Simulation summary

Q: What does DFT (PBEsol) give for Co8RhPt [P4/m]?
A: The cell volume per atom is 11.3 Å3/atom.

Q: What does DFT (PBEsol) give for MgZrN2 [R-3m]?
A: The cell volume per atom is 11.3 Å3/atom.

Task: estimate the DFT (PBEsol) result for Cr2Ni3Pt3 [Fmmm].
Answer: cell volume per atom 12.7 Å3/atom

Q: What does DFT (r2SCAN) give for Ta2CB [P-3m1]?
A: The cell volume per atom is 12.4 Å3/atom.

Task: estimate the DFT (r2SCAN) result for LaCu4Ag2 [I4/mmm].
Answer: cell volume per atom 16.6 Å3/atom

Q: What does DFT (PBEsol) give for SrAu2P [I-4m2]?
A: The cell volume per atom is 22.4 Å3/atom.

Q: What does BEEF-vdW give for LiO8 [Cm]?
A: The cell volume per atom is 11.5 Å3/atom.

Q: What does HISS+SOC give for Zn3CdTe4 [Amm2]?
A: The cell volume per atom is 31.6 Å3/atom.

Q: What does WC give for KNaLiVTe4 [I-4]?
A: The cell volume per atom is 33.2 Å3/atom.

Task: estimate the r²SCAN+SOC result for Hf2GaBi3 [P-4m2].
Answer: cell volume per atom 24.1 Å3/atom

Q: What does hybrid DFT (HSE06) give for Hg2SnGeP4 [I-4]?
A: The cell volume per atom is 23.8 Å3/atom.

Q: What does r²SCAN+D3(BJ) give for ZrNb2Se4Te2 [P3m1]?
A: The cell volume per atom is 24.5 Å3/atom.

Q: What does rev-vdW-DF2 give for BiSb3STe5 [Pm] (uniaxial strain ∥ [001]: +1.2%)?
A: The cell volume per atom is 33.1 Å3/atom.

Task: estimate the DFT (r2SCAN) result for SrPb2F6 [Immm].
Answer: cell volume per atom 16.9 Å3/atom

Task: estimate the vdW-DF2 result for CaWS4 [I41/a].
Answer: cell volume per atom 26.2 Å3/atom

Q: What does DFT (LDA) give for ordered Mg0.5Hg0.5S [P-4m2] (4 GPa)?
A: The cell volume per atom is 21.9 Å3/atom.

Q: What does HISS+SOC give for SnHf3CGe3 [P3m1]?
A: The cell volume per atom is 24.7 Å3/atom.

Task: estimate the MACE-MPA-0 (machine-learned potential) result for BaCa2P2 [P-3m1] (uniaxial strain ∥ [11-20]: +1.5%).
Answer: cell volume per atom 30.7 Å3/atom

Q: What does PET-OMat-S (machine-learned potential) give for Ta2Al5Co [Cmmm] (remark: not the ground state)?
A: The cell volume per atom is 15.5 Å3/atom.

Task: estimate the PET-OMat-S (machine-learned potential) result for Ca2HfZrP4 [P2/m].
Answer: cell volume per atom 21.1 Å3/atom

Task: estimate the DFT (PBEsol) result for Cs2ThPbSeS3 [Pm].
Answer: cell volume per atom 31.9 Å3/atom

Task: estimate the DFT (PBEsol) result for Ti3NbPd2 [P4/mmm].
Answer: cell volume per atom 15.7 Å3/atom

Q: What does DFT (LDA) give for GeClBr [C2/m]?
A: The cell volume per atom is 25.6 Å3/atom.

Q: What does vdW-DF-cx give for As5P3 [P3m1] (uniaxial strain ∥ [11-20]: +3%)?
A: The cell volume per atom is 22.8 Å3/atom.

Q: What does MACE-MPA-0 (machine-learned potential) give for BeHg2ZnTe4 [R3m]?
A: The cell volume per atom is 31.3 Å3/atom.

Task: estimate the r²SCAN+SOC result for Ca2RhAl3 [R-3m].
Answer: cell volume per atom 19.6 Å3/atom

Q: What does hybrid DFT (HSE06) give for Si [Ia-3] (-0.8% biaxial strain in the (001) plane)?
A: The cell volume per atom is 17.9 Å3/atom.
As measured, unstrained Si (Ia-3) has a volume of 18.26 Å³/atom (diffraction).

Q: What does DFT (PBEsol) give for La2Ag2SiZn [P3m1]?
A: The cell volume per atom is 23.1 Å3/atom.

Task: estimate the DFT (PBEsol) result for Sr3Lu4O9 [R3].
Answer: cell volume per atom 15.2 Å3/atom

Q: What does PBEsol+D3(BJ) give for SrCu4Ag [R3m]?
A: The cell volume per atom is 15.5 Å3/atom.

Task: estimate the DFT (r2SCAN) result for Ti2PtAl5 [Cmmm].
Answer: cell volume per atom 15.2 Å3/atom

Q: What does r²SCAN+D3(BJ)-ATM give for CsClF2 [Pnnm]?
A: The cell volume per atom is 25.7 Å3/atom.